{"compound": "GaSc2N3", "space_group": "Imm2", "method": "PBEsol", "remark": "doubtful: it relaxed to a cell whose proportions differ from the given one's by over 8%", "volume [A^3/atom]": 13.3}
{"compound": "Mn2CoZn", "space_group": "P4mm", "method": "MACE-MPA-0 (machine-learned potential)", "volume [A^3/atom]": 12.1}
{"compound": "HfTaNbTe6", "space_group": "Cm", "method": "rev-vdW-DF2", "volume [A^3/atom]": 27.4}
{"compound": "Hf5TiNi4Zn2", "space_group": "I4/mmm", "method": "r2SCAN", "volume [A^3/atom]": 16.0}
{"compound": "Ca4Cu6AlInSn8", "space_group": "I-42m", "method": "PBEsol", "volume [A^3/atom]": 21.5}
{"compound": "CaAu5Ge2", "space_group": "Immm", "method": "SevenNet-0 (machine-learned potential)", "volume [A^3/atom]": 20.5}
{"compound": "ZrTa2WC4", "space_group": "R3m", "method": "MACE-MPA-0 (machine-learned potential)", "volume [A^3/atom]": 11.4}
{"compound": "Cu3VS2Se2", "space_group": "Cmm2", "method": "r2SCAN", "volume [A^3/atom]": 20.6}
{"compound": "Zr2PtSi2Ge", "space_group": "Pmn21", "method": "r2SCAN", "volume [A^3/atom]": 16.7}
{"compound": "ZrTaW2C4", "space_group": "P21/m", "method": "PBEsol", "volume [A^3/atom]": 11.0}
{"compound": "β-Sn", "space_group": "I41/amd", "method": "HSE06", "volume [A^3/atom]": 27.3, "measured": "volume 27.05 Å³/atom (diffraction)"}
{"compound": "MgPd6Ag5", "space_group": "Cmmm", "method": "PBEsol", "volume [A^3/atom]": 15.5}
{"compound": "Al3GaSb3As", "space_group": "R3m", "method": "PET-MAD-S 1.6 (machine-learned potential)", "volume [A^3/atom]": 27.7}
{"compound": "ZrNi2Te3", "space_group": "P21/m", "method": "r²SCAN+D3(BJ)", "volume [A^3/atom]": 23.5}
{"compound": "HfIrSn", "space_group": "Pnma", "method": "SevenNet-l3i5 (machine-learned potential)", "volume [A^3/atom]": 19.8}
{"compound": "VMoPt12Pd2", "space_group": "I4/mmm", "method": "MACE-MPA-0 (machine-learned potential)", "volume [A^3/atom]": 15.5}
{"compound": "Sr2Ca6SiGe3", "space_group": "Pm", "method": "PET-OMat-S+D3(BJ) (machine-learned potential)", "volume [A^3/atom]": 28.1}
{"compound": "Ni3PtCu12", "space_group": "Im-3m", "method": "r2SCAN", "volume [A^3/atom]": 11.5}
{"compound": "Al5GaN2P3As", "space_group": "Cm", "method": "PBEsol", "volume [A^3/atom]": 16.9}
{"compound": "LaPt4In", "space_group": "F-43m", "method": "PBEsol", "volume [A^3/atom]": 18.5}
{"compound": "Si2GeSn", "space_group": "P2/m", "method": "MS-B86bl", "volume [A^3/atom]": 24.4}
{"compound": "TaNb3Mo", "space_group": "P-1", "method": "r2SCAN", "volume [A^3/atom]": 17.5}
{"compound": "La3Ni2Au2", "space_group": "P-1", "method": "PBEsol", "volume [A^3/atom]": 23.0}
{"compound": "CdZn3S3Te", "space_group": "Cm", "method": "PET-MAD-S 1.6+D3(BJ) (machine-learned potential)", "volume [A^3/atom]": 22.7}